Calculated properties

## hexagonal magnesium diboride
RPA@r²SCAN results
E_form: -0.18 eV per atom
observed: formation enthalpy -55.66 kJ/mol (calorimetry)

## Mn3Pt in P63/mmc
r²SCAN+rVV10 results
remark: doubtful: a missing or small moment may come from starting with too little spin, or none
DOS within ~0.2 eV of EF: 0.469 states/eV per atom

## Si in P21/m, at 8 GPa
r2SCAN meta-GGA results
cell length a: 6.001 Å
b: 3.749 Å
lattice parameter c: 8.840 Å
mass density: 2.435 g cm⁻³
mean distance to the closest neighbouring atom: 2.282 Å
shortest Si–neighbor distance in the first coordination shell: 2.239 Å
observed: Si (diamond type, Fd-3m) at ambient pressure: density 2.33 g/cm³

## ruthenium diselenide in P42/mnm
GAM results
lowest ω_opt(Γ) (< 0 if imaginary): -35.31 cm^-1

## SrZrPd2 in P4/mmm, -0.5% biaxial strain in the (001) plane
PET-OMAD-S (machine-learned potential) results
energy relative to the unstrained structure: 0.511 meV atom⁻¹
half-trace of the in-plane stress tensor (compression negative): -0.767 GPa

## CsKH2S2 in Pm
HISS results
theoretical band-gap energy: 4.60 eV

## wolframite-type scandium tantalate, -0.75% biaxial strain in the (010) plane
r2SCAN meta-GGA results
average volume per atom: 11.6 A^3/atom

## ZnSbI in Cmcm
vdW-DF3-opt2 results
theoretical minimum direct band gap: 0.315 eV

## Cd2MgHg2ZnS6 in Cm, -3% biaxial strain in the (001) plane, other dimensions held
HSE06 hybrid DFT results
theoretical minimum direct band gap: 1.968 eV

## K2GaScO4 in P2/m
HSE06 hybrid DFT results
theoretical minimum direct band gap: 4.941 eV

## CaIrP in P-6m2
DFT (PBEsol) results
remark: without LO-TO splitting
highest-frequency Γ mode without LO–TO splitting: 380 cm^-1

## Zn4SnSSe4 in R3m
r2SCAN meta-GGA results
average volume per atom: 19.8 A^3/atom

## full-Heusler MnRh2Sb in Fm-3m
r2SCAN meta-GGA results
average volume per atom: 15.5 A^3/atom

## Te4O4Se3S in Cm
r2SCAN meta-GGA results
remark: doubtful: it includes the strain energy of another functional's geometry
E_form: -0.48 eV per atom

## MnCoIrSn in Pmmm
MACE-MPA-0 (machine-learned potential) results
remark: without LO-TO splitting
highest-frequency Γ mode without LO–TO splitting: 234 cm^-1

## YCo2SiAs in I4mm, on the lattice of YCo2SiP
SevenNet-l3i5 (machine-learned potential) results
lowest ω_opt(Γ) (< 0 if imaginary): 157.7 cm^-1

## Ag2In4Ni2Bi3Sb in C2
HSE06 hybrid DFT results
remark: doubtful: the cell and its end members may not have kept one structure
E_mix (ref. AgIn2NiBi2 and AgIn2NiSb2, both F222): -4.751 meV atom⁻¹

## hafnon (hafnium silicate), +3% biaxial strain in the (001) plane
HSE06 hybrid DFT results
theoretical band-gap energy: 6.88 eV
observed: unstrained HfSiO4 (amorphous): band gap 6.0 eV

## Rb2LiAlF6 in P-3m1
mBEEF results
average volume per atom: 14.9 A^3/atom

## AsNS2F6 in C2/m, at 1.5 GPa
r²SCAN+D3(BJ) results
remark: without LO-TO splitting
highest-frequency Γ mode without LO–TO splitting: 1560 cm^-1

## AlGaSnI6 in R3, +1% uniaxial strain along [1-100], other dimensions held
HSE06+D3(BJ) results
theoretical band-gap energy: 2.76 eV

## Mg2AuAg in Fm-3m
DFT (PBEsol) results
bulk modulus B: 84 GPa

## RbSc2Br7 in Cmmm
DFT (PBEsol) results
remark: without LO-TO splitting
highest-frequency Γ mode without LO–TO splitting: 215 cm^-1

## krypton in P63/mmc
r²SCAN+D3(BJ) results
average volume per atom: 46.3 A^3/atom

## Mn2AlPb in I4mm, on the lattice of Mn2AlGe
OFR2 results
DOS within ~0.2 eV of EF: 0.576 states/eV per atom
average vF: 2.118 10⁵ m/s

## In2Al2PSbAs2 in Pm
DFT (PBEsol) results
lowest ω_opt(Γ) (< 0 if imaginary): 52.33 cm^-1

## zinc sulfide in P3m1, +2.4% biaxial strain in the (0001) plane
GW (G0W0@PBE) results
theoretical minimum direct band gap: 3.091 eV
observed: unstrained ZnS (zinc-blende, F-43m): band gap 3.67 eV (298 K, direct, optical absorption)

## Mg2Zn3STe4 in R3m
mBJ results
theoretical minimum direct band gap: 1.921 eV

## BaPt3B2 in P6/mmm
PET-MAD-S 1.6 (machine-learned potential) results
G_Hill: 61.59 GPa
E_Hill: 164.6 GPa
elastic constant C11: 248.1 GPa
elastic constant C12: 128.7 GPa
elastic constant C13: 123.7 GPa
elastic constant C33: 254.9 GPa

## CaMg2Pt2 in I4/mmm, on the lattice of CaMg2Au2
r2SCAN meta-GGA results
ρ0λ along c: 9.280 10⁻¹⁶ Ω m²

## HfNb2Mo in Immm
DFT (PBEsol) results
DOS within ~0.2 eV of EF: 1.099 states/eV per atom
average vF: 4.292 10⁵ m/s
G_Hill: 57.37 GPa
E_Hill: 155.1 GPa
direction-averaged Drude plasma frequency: 6.245 eV
direction-averaged ρλ: 6.698 10⁻¹⁶ Ω m²

## CdHgZn2Te4 in R3m
DFT (PBEsol) results
remark: doubtful
lattice contribution to the c-axis thermal conductivity at 300 K: 1.298 W/m-K